First-principles data

crystal; symmetry; system; observed; theory; remark; result
zinc metagermanate; #62; point defect Bi_Ge, 1 in 8; -; r2SCAN meta-GGA; -; largest on-site spin moment 0.146 Bohr magnetons
α-N2SZr2; -; -; N2SZr2 (P63/mmc): optical gap 2.9 eV (film, nanostructure, 99 nm, ellipsometry); DFT (PBEsol); -; theoretical electronic band gap 0.53 eV
MgMnSn4; #69; -; -; DFT (PBEsol); -; "lattice parameter a 9.496 angstrom; unit-cell parameter b 9.501 angstrom; c 11.37 angstrom"
As2Sc3Se; #71; -; -; DFT (PBEsol); without LO-TO splitting; highest optical phonon frequency at Γ 262 cm-1
MnScSi; #62; -; -; r2SCAN meta-GGA; -; formation enthalpy -0.66 eV/atom
AgInZn4; #216; point defect Ga_Zn, 1 in 16; -; r²SCAN+D3(BJ); doubtful; energy of substitution 0.37 eV
H6PtRb2; #225; point defect Sr_Rb, 1 in 16; -; r2SCAN meta-GGA; -; energy of substitution 0.24 eV
(11-20)-oriented NSc2Y surface; #166; 9.7 Å film; -; DFT (PBEsol); -; γ_surf 1.39 J m⁻²
RhSn2; I4/mcm; Sc substituting for Sn, 1 in 16; -; r2SCAN meta-GGA; -; "lattice parameter a 6.437 angstrom; c 5.687 angstrom; doped-site bond distance d_avg, averaged over the 15 nearest neighbours 3.214 angstrom; volumetric strain based on volume per atom -0.324 %"
(10-11)-oriented Ir2Ni3 surface; #166; 4.5 Å film; -; r2SCAN meta-GGA; -; "average nearest-neighbour interatomic distance 2.443 angstrom; vertical distance between the film's topmost and bottommost nuclei 3.668 angstrom; shortest nearest-neighbor distance 2.396 angstrom"
(100)-oriented MoSiTa surface; #62; 6.8 Å film; -; r2SCAN meta-GGA; -; γ_surf 3.12 J m⁻²
Cs2CaI3Cl; Immm; -; -; HSE06 hybrid DFT; -; average Cl nearest-neighbor distance 2.708 angstrom
Ba5Bi2P; #2; point defect Ge_Bi, 1 in 8; -; r2SCAN meta-GGA; -; electronic density of states near the Fermi level (within about 0.4 eV) 0.531 states/eV per atom
argutite (germanium(IV) oxide); -; point defect Ir_Ge, 1 in 8; undoped GeO2 (rutile, P42/mnm): band gap 4.68 eV; HSE06 hybrid DFT; doubtful; theoretical width of the largest electronic gap close to EF 1.655 eV
(11-20)-oriented LaNbSi3 surface; #194; 9.3 Å film; -; HSE06 hybrid DFT; -; work function Φ 4.27 eV
AgCu3Ni2Sn2; #166; -; -; HSE06 hybrid DFT; -; theoretical electronic band gap 0.00 eV
orthorhombic BeSiN2; Pna21; Se substituting for Be, 12.5% Se; -; HSE06 hybrid DFT; -; "lattice parameter a 5.053 angstrom; unit-cell parameter b 5.863 angstrom; c 4.744 angstrom; doped-site bond distance d_avg, averaged over the 4 nearest neighbours 2.161 angstrom; volumetric strain based on volume per atom 6.087 %"
(110)-oriented AuCuRhZn surface; #216; 4.3 Å film; -; r2SCAN meta-GGA; -; work function Φ 4.84 eV
Co3IrSb4P4; P1; -; -; AK13; doubtful; mh* (harmonic average over directions) 0.410 m₀
AgAuRhY; #47; point defect Cd_Ag, 1 in 8; -; r²SCAN-L; doubtful: it includes the strain energy of another functional's geometry; energy of substitution 0.24 eV
CaNaO4V; #63; point defect Ti_V, 1 in 4; -; DFT-LDA; doubtful; "cell spin magnetic moment 0.000 Bohr magnetons; largest on-site spin moment 0.000 Bohr magnetons"
(11-20)-oriented CsSb2TlZn2 surface; #164; 9.0 Å film; -; HSE06 hybrid DFT; -; E_vac − E_CBM 2.67 eV
H3Lu3Se2Te; #155; -; -; r²SCAN+rVV10; -; mh* (harmonic average over directions) 0.200 m₀
Cr4ScW; #216; -; -; MACE-MPA-0 (machine-learned potential); -; formation enthalpy 0.06 eV/atom
GeO4Si; #5; -; -; r2SCAN meta-GGA; -; volume per atom 13.7 Å^3/atom
Sc2TeSe; P63/mmc; -; -; HSE06 hybrid DFT; -; electronic density of states near the Fermi level (within about 0.4 eV) 0.361 states/eV per atom
(110)-oriented CuLaRuY surface; #216; 7.3 Å film; -; DFT (PBEsol); -; work function Φ 3.25 eV
La2Sr; #164; -; -; DFT (PBEsol); -; "c13 6.96 GPa; c33 44.47 GPa; c44 8.33 GPa; Poisson's ratio from the Hill-averaged bulk and shear moduli 0.280; polycrystalline longitudinal sound velocity 2.612 km/s; transverse acoustic velocity vT in polycrystalline form 1.443 km/s"
S2Se2TaW; #160; point defect Cl_Se (next to 3 W), 1 in 8; -; PET-MAD-S 1.6 (machine-learned potential); doubtful: it includes the strain energy of another functional's geometry; energy of substitution 0.49 eV
Ni4Cu5; I4/mmm; Fe substituting for Ni, 1 in 12; -; r2SCAN meta-GGA; -; "lattice parameter a 7.496 angstrom; c 3.539 angstrom; doped-site bond distance d_avg, averaged over the 12 nearest neighbours 2.497 angstrom; volumetric strain based on volume per atom 0.545 %"
Hf2S6Sn; #162; two-dimensional crystal, 2 layers; -; r²SCAN+D3(BJ); -; electron effective mass m* 0.38 m₀
(10-11)-oriented O2Zr3 surface; #167; 9.2 Å film; -; DFT (PBEsol); -; electronic density of states near the Fermi level (within about 0.2 eV) 0.589 states/eV per atom